Simulation summary

Formula  Symmetry  System  observed  Theory  Remark  Result
Mo6PbS8 Chevrel phase  -  -  volume 18.63 Å³/atom (diffraction)  DFT-PBEsol  -  volume per atom 18.2 Å3/atom
GaB4N5  No. 160  +1% biaxial strain in the (10-10) plane  -  GFN1-xTB (tight binding)  -  volume per atom 7.1 Å3/atom
W2S3Se  -  sheet, +3% biaxial strain in its plane  -  DFT-PBE  doubtful  electron affinity (EA) 4.09 eV
Mo3CrCN3  Pm  at 1.5 GPa  -  PET-MAD-S 1.6 (machine-learned potential)  -  volume per atom 9.6 Å3/atom
CoPd  No. 166  -  -  DFT-PBE  -  formation energy 0.10 eV atom⁻¹
wurtzite Si0.5Ge0.5  -  +1.5% biaxial strain in the (0001) plane  -  PET-OMAD-S (machine-learned potential)  -  strain energy 5.080 meV per atom; average in-plane stress (tensile positive) 2.492 GPa
TaWTi6C8  No. 10  -1.5% uniaxial strain along [010]  -  GFN1-xTB (tight binding)  -  strain energy 2.562 meV per atom; uniaxial stress (+ tensile, − compressive) -6.151 GPa
InGaSe2  R3m  at 6 GPa  -  r²SCAN+D3(BJ)  -  volume per atom 23.5 Å3/atom
Mn3Ni2Si  No. 227  -  -  r²SCAN+rVV10  -  density of states N(E) averaged over approximately EF ± 0.4 eV 0.367 states/eV per atom; spin polarization near the Fermi level 7.66 %; maximum atom-resolved spin moment 3.579 Bohr magnetons
InCuO  No. 12  -  -  SevenNet-l3i5 (machine-learned potential)  -  bulk modulus B 60 GPa
Al2SeS  R3m  -  -  PBE+D3(BJ)  without LO-TO splitting  highest Γ-point phonon frequency 477 cm⁻¹
PbSnI4  C2/m  -  -  DFT (LDA)  -  calculated band gap 1.80 eV
carbon  -  2D slab  -  PET-MAD-S 1.6 (machine-learned potential)  -  lowest q = 0 optical phonon frequency ν_opt (minus sign if imaginary) 811.2 cm⁻¹
CoPt3Ni4Si8  No. 8  -  -  r²SCAN+rVV10  -  density of states N(E) averaged over approximately EF ± 0.4 eV 0.269 states/eV per atom
FeSi  P213  on the lattice of OsSi  -  DFT (r2SCAN)  -  density of states N(E) averaged over approximately EF ± 0.2 eV 0.769 states/eV per atom; spin polarization near the Fermi level -44.56 %; maximum atom-resolved spin moment 2.022 Bohr magnetons
Li2SnTeO6  No. 146  -  Li2SnTeO6 (Pnn2): band gap 4.0 eV  revTPSS  -  calculated smallest valence-to-conduction band gap at the same k-point 2.200 eV
lithium hydride  No. 225  -2% biaxial strain in the (001) plane  -  HSE06@PBE  -  calculated smallest valence-to-conduction band gap at the same k-point 3.847 eV
RhCo  No. 166  at 1.5 GPa  -  rSCAN  -  magnetic moment per atom 1.36 μ_B/atom
L12 trinickel silicide  -  -  -  DFT-PBE  -  average Fermi velocity 1.687 10⁵ m/s
NbTi2O6  No. 21  -  -  MACE-MPA-0 (machine-learned potential)  -  volume per atom 21.7 Å3/atom
In6AsPO8  No. 195  on the lattice of Li6AsPO8  -  DFT-PBEsol  -  density of states N(E) averaged over approximately EF ± 0.4 eV 0.233 states/eV per atom
Ti2Ag  I4/mmm  -  -  DFT-PBEsol  without LO-TO splitting  highest Γ-point phonon frequency 297 cm⁻¹
CsNbS3  Pm-3m  -  -  DFT-PBEsol  -  volume per atom 23.1 Å3/atom
rhombohedral barium titanate  No. 160  -4.5% uniaxial strain along [0001], other dimensions held  BaTiO3 (P4mm): band gap 3.1 eV (undoped, approximate)  GW (G₀W₀@PBEsol)  -  calculated band gap 3.34 eV
Fe2CoNi  P4/mmm  -  -  WC  -  density of states N(E) averaged over approximately EF ± 0.4 eV 1.024 states/eV per atom; spin polarization near the Fermi level -69.38 %; maximum atom-resolved spin moment 2.766 Bohr magnetons
SnGeSSe  -  sheet, +2% uniaxial strain along a shortest lattice vector  -  PW91  -  CBM effective mass 0.16 m0
33R-silicon carbide  -  -1.6% uniaxial strain along [0001]  -  Tersoff (force field)  -  strain energy 4.588 meV per atom; uniaxial stress (+ tensile, − compressive) -9.179 GPa
CaCrMoO6  No. 149  -  -  DFT-PBEsol  -  magnetic moment per atom 0.22 μ_B/atom
WMoCuAl5  No. 123  +2.25% shear strain between [110] and [001]  -  DFT-PBEsol  -  density of states N(E) averaged over approximately EF ± 0.2 eV 0.118 states/eV per atom; strain energy 2.539 meV per atom; shear stress 2.508 GPa
ordered Hf0.75Zr0.25O2  No. 111  -2% uniaxial strain along [001]  -  DFT-PBE  -  strain energy 4.052 meV per atom; uniaxial stress (+ tensile, − compressive) -5.816 GPa
Ba3Hf2SnO9  No. 123  -  -  DFT-PBEsol  -  calculated density 8.055 g/cm^3; avg. NN distance rNN 2.236 angstrom; a-axis length 4.146 angstrom; lattice parameter c 12.38 angstrom; mean Hf-site bond distance (CN = 6) 2.071 angstrom
cubic perovskite BaMoO3  -  -  -  LAK  -  density of states N(E) averaged over approximately EF ± 0.4 eV 0.394 states/eV per atom